Computed values

Task: estimate the PET-OMat-S (machine-learned potential) result for FeB-type TiSi [Pnma] (at 2.5 GPa).
Answer: V/N 14.7 Å³ per atom

Task: estimate the SevenNet-0 (machine-learned potential) result for RuNiGe₂ (ruthenium nickel germanide) [#4] (+1.5% (010) biaxial strain).
Answer: V/N 14.0 Å³ per atom

Q: What does DFT (PBEsol) give for LiGaS₂ (lithium gallium sulfide) [#31]?
A: The V/N is 20.3 Å³ per atom.
Experimentally, LiGaS2 (Pna21) has a volume of 19.90 Å³/atom (diffraction).

Task: estimate the PET-OMat-S (machine-learned potential) result for intermetallic Ti₂GaAl [#25] (uniaxial strain ∥ [100]: -1.5%).
Answer: V/N 15.9 Å³ per atom

Task: estimate the DFT (LDA) result for AgCuO (silver copper oxide) [#67].
Answer: V/N 14.0 Å³ per atom

Task: estimate the MACE-MPA-0 (machine-learned potential) result for MgZn₂Se₃ (magnesium zinc selenide) [#44].
Answer: wavenumber of the lowest-lying optical phonon at the Brillouin zone centre (negative if imaginary) 61.81 cm-1

Q: What does PET-MAD-S 1.6 (machine-learned potential) give for Pd2Au [Immm] (+4.5% shear strain between [100] and [010])?
A: The energy difference ΔE with respect to the unstrained lattice is 6.397 meV atom⁻¹ and the σ_shear is 2.861 GPa.

Task: estimate the DFT (PBE) result for delafossite CuInO₂ [#166].
Answer: lattice constant a 3.360 Å, c-axis length 17.47 Å, crystallographic density Dx 6.138 g/cm3, avg. NN distance rNN 1.938 Å, d_min(O–first shell) 1.846 Å and longest O–neighbour distance in the first coordination sphere 1.846 Å
In the lab, it shows a = 3.292, c = 17.388 Å (delafossite).

Q: What does DFT (PBEsol) give for GaAlP₂ (gallium aluminum phosphide) [#156]?
A: The lattice constant a is 3.844 Å, the c-axis length is 6.328 Å, the crystallographic density Dx is 3.253 g/cm3 and the avg. NN distance rNN is 2.358 Å.

Q: What does MACE-MPA-0 (machine-learned potential) give for Sr₂HfNbO₆ (strontium hafnium niobium oxide) [#123]?
A: The wavenumber of the lowest-lying optical phonon at the Brillouin zone centre (negative if imaginary) is -44.15 cm-1.

Task: estimate the r2SCAN+rVV10 result for Ge2C3 [R3m] (-1.5% biaxial strain in the (0001) plane).
Answer: V/N 10.8 Å³ per atom

Task: estimate the DFT (PBEsol) result for Ga₅AlP₆ (gallium aluminum phosphide) [#21] (-1.2% (001) biaxial strain).
Answer: wavenumber of the lowest-lying optical phonon at the Brillouin zone centre (negative if imaginary) 94.28 cm-1, average high-frequency dielectric constant 10.16 and mean long-wavelength refractive index 3.188

Task: estimate the DFT (LDA) result for B₃N₂P [#44] (uniaxial strain ∥ [100]: +0.8%).
Answer: energy difference ΔE with respect to the unstrained lattice 0.824 meV atom⁻¹ and uniaxial stress σ (positive in tension) 4.550 GPa

Task: estimate the DFT (LDA) result for YSc2Ga2N5 [Imm2].
Answer: wavenumber of the lowest-lying optical phonon at the Brillouin zone centre (negative if imaginary) -140.6 cm-1

Task: estimate the r2SCAN+D4 result for w-BN [#186] (uniaxial strain ∥ [112̄0]: +3%).
Answer: energy difference ΔE with respect to the unstrained lattice 14.88 meV atom⁻¹ and uniaxial stress σ (positive in tension) 26.35 GPa

Q: What does rSCAN give for MoTaSe₄ (molybdenum tantalum selenide) [#187]?
A: The density of states N(E) averaged over approximately EF ± 0.2 eV is 0.409 states/eV per atom.